| Compound | Symmetry | experimental value | Method | Remark | Cell volume per atom [Å³ per atom] |
|---|---|---|---|---|---|
| antigorite m = 17 (Mg48Si34O147H62) | - | - | B3LYP | - | 10.3 |
| A15 SnV3 | - | volume 15.35 Å³/atom (diffraction) | r2SCAN+D3 | - | 15.5 |
| rutile magnesium difluoride | P42/mnm, No. 136 | volume 10.73 Å³/atom (diffraction) | r2SCAN, at 300 K with vibrations | - | 11.0 |
| Bi2Ge3O9 | P63/m | volume 14.86 Å³/atom (diffraction) | SCAN | - | 14.9 |
| half-Heusler TiPtSn | F-43m | volume 19.48 Å³/atom (diffraction) | r2SCAN0 | - | 19.3 |
| Cu3Au-type SnPd3 | - | volume 15.71 Å³/atom (diffraction) | r2SCAN+rVV10 | - | 15.8 |
| rock-salt YS | Fm-3m | volume 20.65 Å³/atom (diffraction) | vdW-DF-cx | - | 20.5 |
| C54 titanium disilicide | - | volume 14.14 Å³/atom (diffraction) | vdW-DF-cx | - | 14.0 |
| La4Cu6MnS10 | P-1 | volume 19.36 Å³/atom (diffraction) | optB86b-vdW | - | 19.0 |
| Na2Te | Fm-3m | volume 32.42 Å³/atom (diffraction) | vdW-DF3-opt2 | - | 31.8 |
| Aurivillius-phase strontium bismuth niobium oxide | Cmc21, No. 36 | volume 13.53 Å³/atom (diffraction) | LAK | - | 14.4 |
| Pb2Nb2O3(SeO3)4 | C2/c | volume 15.45 Å³/atom (293 K, diffraction) | revPBE+D3 | D3 may have made this false | 15.8 |
| Pb3BiP3O12 | Cc, No. 9 | - | AM05 | - | 15.1 |
| europium (Eu) | Im-3m, No. 229 | - | r2SCAN+D4 | - | 42.7 |
| thulium nickel borocarbide (TmNi2B2C) | I4/mmm, No. 139 | - | r2SCANh | - | 10.4 |
| Ba4B11O20F | Cmc21 | volume 12.04 Å³/atom (296 K, diffraction) | revTPSS | - | 12.3 |
| CuCdSe2O6 | P21/c, No. 14 | volume 14.13 Å³/atom (293 K, diffraction) | DFT-PBE | - | 16.1 |
| NaBO2 | R-3c | volume 11.08 Å³/atom (diffraction) | PET-OMat (a learned potential that was trained on PBE), at its own relaxed structure and not DFT's | - | 11.4 |
| rhombohedral silver tantalate | R3c, No. 161 | volume 12.10 Å³/atom (diffraction) | r2SCAN+rVV10 | - | 12.0 |
| Zr5Pb3 | P63/mcm | volume 23.04 Å³/atom (diffraction) | revPBE+D3 | - | 22.6 |
| PtGd | Pnma, No. 62 | volume 22.25 Å³/atom (diffraction) | r2SCAN+D3 | - | 22.2 |
| MAX-phase GaTi2N | - | - | HSE06+D3 | - | 12.2 |
| In3CuK2Se6 | C2/c, No. 15 | volume 28.88 Å³/atom (293 K, diffraction) | RPBE | it relaxed far from the starting structure | 32.6 |
| A15 AuTi3 | - | volume 16.54 Å³/atom (diffraction) | vdW-DF3-opt2 | - | 16.2 |
| pyrochlore Os2KO6 | - | volume 14.25 Å³/atom (diffraction) | rVV10 | - | 14.9 |
| strontium digermanide (SrGe2) | P-3m1, No. 164 | volume 25.11 Å³/atom (diffraction) | DFT-PBE | - | 26.0 |
| LiYbW2O8 | P2/c | volume 11.82 Å³/atom (diffraction) | r2SCAN0 | - | 11.8 |
| PbCl2-type barium diiodide | - | volume 42.18 Å³/atom (diffraction) | PET-OMATPES (a learned potential that was trained on r2SCAN), at its own relaxed structure and not DFT's | - | 43.1 |
| Lu5Ge3 | P63/mcm, No. 193 | - | vdW-DF-cx | - | 22.2 |
| Bi2Sr2O5 | Pnma, No. 62 | - | SCAN | - | 18.7 |
| scheelite-type strontium molybdate(VI) | - | volume 14.64 Å³/atom (298 K, diffraction) | DFT-PBEsol | - | 14.4 |
| Cs2Ba3P4O14 | P212121, No. 19 | volume 17.60 Å³/atom (296 K, diffraction) | vdW-DF2 | - | 18.7 |